Calculated properties

LDA gives ZnLu2Sb in Amm2 an average volume per atom of 22.2 A^3/atom.
r2SCAN predicts that ordered CaS0.5Se0.5 in R-3m has an average volume per atom of 24.7 A^3/atom.
PBEsol predicts that MoTiGeC3 in P3m1 (biaxially strained by -1.6% in the (0001) plane) has an average volume per atom of 12.3 A^3/atom.
PBEsol+D3(BJ)-ATM predicts that KRb2YI6 in R-3 (remark: doubtful: it relaxed to a cell whose proportions differ from the given one's by over 8%) has an average volume per atom of 43.4 A^3/atom.
PET-OMat-S (machine-learned potential) predicts that AlGaNAs in Cc has an average volume per atom of 16.3 A^3/atom.
PBEsol+D3(BJ) predicts that ordered MgS0.4Se0.2Te0.4 in Cm has an average volume per atom of 26.7 A^3/atom.
rVV10 gives rock-salt HfC an average volume per atom of 12.8 A^3/atom.
r²SCAN+rVV10 gives La3Y2LuSb3P3 in Cm an average volume per atom of 28.1 A^3/atom.
MACE-MPA-0 (machine-learned potential) predicts that YLa2Mg in P4mm (biaxially strained by -0.8% in the (001) plane) has an average volume per atom of 32.5 A^3/atom.
PET-MAD-S 1.6 (machine-learned potential) predicts that ordered Cd0.8Hg0.2Te in Imm2 has an average volume per atom of 35.3 A^3/atom.
r2SCAN predicts that CuCoRhTa in F-43m has an average volume per atom of 13.2 A^3/atom.
r2SCAN predicts that CuScAl4O8 in R3m has an average volume per atom of 9.8 A^3/atom.
HSE06 predicts that AlIn5As6 in P3m1 has an average volume per atom of 27.5 A^3/atom.
PET-OMat-S (machine-learned potential) gives Cu3Ru2Mo3 in P-4m2 an average volume per atom of 13.9 A^3/atom.
r²SCAN+rVV10+SOC predicts that InGa3P3Sb in P3m1 (at 2 GPa) has an average volume per atom of 22.8 A^3/atom.
PBEsol gives Ga2YLa in P4/mmm an average volume per atom of 23.7 A^3/atom.
PBEsol predicts that BaAuGe in P63/mmc has an average volume per atom of 27.2 A^3/atom.
As measured, Co (P63/mmc) has a volume of 11.07 Å³/atom (diffraction). HSE06 gives alpha-Co in P63/mmc (remark: doubtful: it relaxed to a cell whose proportions differ from the given one's by over 8%) an average volume per atom of 12.0 A^3/atom.
HSE06 predicts that PtPdTa10 in C2/m has an average volume per atom of 17.4 A^3/atom.
MS-B86bl gives CsCuC2 in P42/mmc an average volume per atom of 30.0 A^3/atom.
PET-OMAD-S (machine-learned potential) predicts that ZnAg2Sc in Fm-3m has an average volume per atom of 16.9 A^3/atom.
rev-vdW-DF2 gives MgBr2 in R-3m an average volume per atom of 26.6 A^3/atom.
PET-OMAD-S (machine-learned potential) predicts that LaNa2Ba in P4/mmm has an average volume per atom of 39.6 A^3/atom.
In the lab, CuGaO2 (R-3m) shows a volume of 11.32 Å³/atom (diffraction). MACE-MPA-0 (machine-learned potential) gives CuGaO2 in C2/m an average volume per atom of 11.5 A^3/atom.
rev-vdW-DF2 predicts that Al3RuHf2 in R-3m has an average volume per atom of 16.7 A^3/atom.
PBEsol predicts that AgCa2As in Fm-3m has an average volume per atom of 23.2 A^3/atom.
In the lab, MgHN (P6/m) shows a volume of 11.87 Å³/atom (300 K, diffraction). AM05 predicts that MgHN in Ama2 has an average volume per atom of 9.6 A^3/atom.
PET-MAD-S 1.6+D3(BJ) (machine-learned potential) predicts that ordered In0.5Ga0.5At3 in C2 has an average volume per atom of 38.8 A^3/atom.
HSEsol gives Ti3NbPd2 in P4/mmm an average volume per atom of 15.7 A^3/atom.
PBEsol predicts that HfSr2O3F2 in P4/nmm has an average volume per atom of 15.2 A^3/atom.
PET-MAD-S 1.6 (machine-learned potential) predicts that ordered Cu2ZnSnSe3.5S0.5 in P1 (at a pressure of 1.5 GPa) has an average volume per atom of 22.2 A^3/atom.
LDA predicts that Al7Ag in P4/mmm has an average volume per atom of 15.9 A^3/atom.